Calculated properties

When Cs2HgTe (Fm-3m) is calculated with DFT-PBEsol, the formation energy is -0.7 eV/atom.
We ran DFT-r2SCAN on VGaO₂ (R3̄m) (remark: doubtful: the cells may be in different spin or electronic states, so their differences needn't come from the stated change) and found that its lowest optical phonon at the zone centre (negative if imaginary) is 93.04 cm⁻¹.
When Ga₂S₂Te (I4₁md) (uniaxial [100] strain of +3%) is calculated with PET-OMAD-S (machine-learned potential), the volume is 26 Å³/atom.
We ran TASK on CoCu5 (P4/mmm) (+2.25% uniaxial strain along [001], other dimensions held) and found that its density of states within about 0.2 eV of the Fermi level is 0.406 states/eV per atom, its spin polarisation near the Fermi level is -41.19 % and its largest spin moment on one atom is 2.041 μB.
We ran DFT-PBEsol on SnGeSTe (Pm) (+0.5% biaxial strain in the (100) plane) and found that its volume is 27 Å³/atom.
We ran PET-OMat-S (machine-learned potential) on CsMgSbCl6 (P312) (remark: without LO-TO splitting) and found that its highest zone-center phonon is 281 cm-1.
We ran PET-OMat-S (machine-learned potential) on TiAl₂ (Cmmm) and found that its volume is 16 Å³/atom. Measurements on it find a volume of 16.09 Å³/atom (diffraction).
We ran r2SCAN50 on GdScO2 (R-3m) (at 12 GPa) and found that its largest spin moment on one atom is 6.851 μB.
We ran r2SCAN+D3(BJ) on ScSb₃Se₄Te₂ (Cm) and found that its lowest optical phonon at the zone centre (negative if imaginary) is 43.77 cm⁻¹.
We ran r2SCAN+SOC on antiperovskite Fe₃PtN and found that its magnetic moment is 1.7 μB/atom. When it is measured, the saturation moment per atom is 1.55 μB.
When Tl₂MnSnTe₄ (I4̄2m) is calculated with DFT-HSE06, the magnetic moment is 0.0 μB/atom.
When two-layer pseudowollastonite (CaSiO₃) (ε_biax = +1% in the (001) plane) is calculated with r2SCAN+D4, the calculated band gap is 5.4 eV.
We ran DFT-HSE06 on Ca₃TaN₃ (Cmcm) and found that its calculated band gap is 1.2 eV.
When YScAlN₃ (P3m1) (uniaxial [11̄00] strain of +1.6%) is calculated with mBJ, the calculated band gap is 1.3 eV.
We ran DFT-r2SCAN on LiSi₂P₃ (Imm2) and found that its volume is 19 Å³/atom.
When ordered Ga₀.₂₅Al₀.₇₅As₀.₅Sb₀.₅ (P3m1) (shear strain of +3.38% between the [0001] and [112̄0] directions) is calculated with DFT-r2SCAN (remark: without LO-TO splitting), the highest zone-center phonon is 363 cm-1.
We ran HSEsol on Zn₂SnS₂Se (P3m1) and found that its volume is 25 Å³/atom.
We ran DFT (LDA) on LaScCuSi₂ (I4̄m2) (remark: doubtful: it includes the strain energy of another functional's geometry) and found that its formation energy is -0.6 eV/atom.
When NaPbIrH6 (P3m1) is calculated with DFT (LDA), the formation energy is -0.3 eV/atom.
When ZrTaMo2 (Fm-3m) is calculated with SCAN, the calculated band gap is 0.0 eV.
When ordered In₂Se₂.₅S₀.₅ (Cm) (uniaxial [010] strain of -1.2%) is calculated with HSE06+D3(BJ), the volume is 24 Å³/atom.
We ran DFT (LDA) on Al₂InP₃ (P6₃22) and found that its density of states within about 0.4 eV of the Fermi level is 0.320 states/eV per atom.
We ran HISS on Cr₂O (P3̄m1) (cell parameters taken from V₂O) (remark: without LO-TO splitting) and found that its highest zone-center phonon is 470 cm-1.
We ran DFT (LDA) on L12 PdCu3 (Pm-3m) and found that its formation energy is -0.1 eV/atom.